DFT results

yttrium orthoniobate in Imm2, No. 44 / HSE06@PBE / calculated smallest direct gap 5.972 eV; vs observed: YNbO4 (C2/c): band gap = 4.1 eV (powder, absorption edge and luminescence excitation)
HfSnO4 in Cmmm, (100) surface, 13.4 Å film / r²SCAN / electron affinity χ 5.76 eV
Mo3TlTe3 in P6_3/m, No. 176, (0001) face, 9.1 Å film / GGA-PBEsol / surface energy 0.91 J/m2
monoclinic zirconium oxide, (001) face, 7.8 Å film / HSE06@PBE / calculated bandgap 5.81 eV; vs observed: bulk ZrO2 (monoclinic, P21/c): band gap = 5.83 eV (direct)
MgZnGe4O10 in Amm2, No. 38, neutral oxygen vacancy (V_O) (site 6 of 6), 48-atom cell / HSE06+D3(BJ)-ATM / calculated largest gap near E_F 3.118 eV / calculated highest occupied to lowest unoccupied eigenvalue gap 3.118 eV
SnSi5N8 in Pm / HSE06@PBE / calculated bandgap 4.51 eV
ordered Hf0.5Zr0.5O2 in P2_1/m, No. 11, (010) face, 3.6 Å film / HSE06@PBE / calculated bandgap 5.44 eV
aluminium in Fm-3m, No. 225 / EAM (force field) / polycrystalline longitudinal elastic wave velocity v_l 6.734 km s⁻¹ / isotropic aggregate V_S 3.434 km s⁻¹ / θ_D from elastic constants 451.0 K; vs observed: longitudinal speed of sound = 6.4 km/s (plate (bulk) velocity), transverse speed of sound = 3.13 km/s, Debye temperature = 385 K (calorimetric)
carbon dioxide in P3_121, No. 152, (0001) face, 6.1 Å film / GGA-PBE / valence band maximum below the vacuum level 9.29 eV
AlN, neutral N vacancy in a sheet, 32-atom cell / optB88-vdW / valence band maximum below the vacuum level 2.92 eV
MnFe2Ni9 in P-3m1 / GGA-PBEsol / magnetic moment per atom 1.20 μB per atom
monoclinic indium orthotantalate, neutral tantalum vacancy (V_Ta), 24-atom cell / GGA-PBEsol / calculated largest gap near E_F 2.859 eV / calculated highest occupied to lowest unoccupied eigenvalue gap 0.024 eV
rutile germanium oxide in P4_2/mnm, No. 136, (110) face, 12.5 Å film / revPBE+D3(BJ) (remark: doubtful: it includes the strain energy of another functional's geometry) / surface energy 1.30 J/m2
periclase (magnesium monoxide), nitrogen at the oxygen position (N_O), 1 in 16 / GGA-PBEsol / length of lattice vector a 4.228 Å / average distance from the dopant site to its 6 nearest neighbors 2.129 Å / volumetric strain based on volume per atom 0.967 %
L21 MnCo2Sb, (110) face, 8.4 Å film / LDA / calculated bandgap 0.00 eV
α-PbO2-type zinc(II) fluoride, neutral zinc vacancy (V_Zn), 24-atom cell / B3LYP / calculated largest gap near E_F 5.465 eV / calculated highest occupied to lowest unoccupied eigenvalue gap 0.000 eV / total magnetic moment per cell 2 μB / largest on-site spin moment 0.164 μB; vs observed: undoped ZnF2 (P42/mnm): band gap = 7.0 eV
LaRu2As2 in I4/mmm, No. 139, (100) face, 4.2 Å film / r²SCAN / surface energy 1.32 J/m2
Ag3Al in I4/mmm, No. 139 / PET-OMAD-S (machine-learned potential) / cell volume per atom 16.2 Å^3/atom
ordered Sn0.5Ge0.5O2 in Cmmm, No. 65, (100) face, 9.7 Å film / SevenNet-l3i5 (machine-learned potential) / surface energy 1.00 J/m2
InAlAsSb in R3m, No. 160, (11-20) face, 4.4 Å film / PW91 / electron affinity χ 3.51 eV
C16 Zr2Fe, manganese at the iron position (Mn_Fe), 25% Mn / r²SCAN / density of electronic states g(E) within roughly 0.4 eV on either side of the Fermi level 1.049 states/eV per atom
In2AlSb3 in P3m1 / r²SCAN / length of lattice vector a 4.547 Å / unit-cell edge length c 11.14 Å / density ρ 5.179 g/cm^3 / mean nearest-neighbor separation 2.752 Å / shortest nearest-neighbor distance 2.671 Å
CsCl-type caesium iodide, (110) face, 9.6 Å film / GGA-PBE / electron affinity χ 1.48 eV; vs observed: CsI (Pm-3m): electron affinity = 0.1 eV
cotunnite-type strontium dihydride in Pnma, No. 62, neutral lithium interstitial (Li_i), 24-atom cell / PBE+D4 (remark: doubtful: the moment doesn't fit the electron count, so bands are partly filled on this k-mesh) / total magnetic moment per cell 0.731 μB / largest on-site spin moment 0.167 μB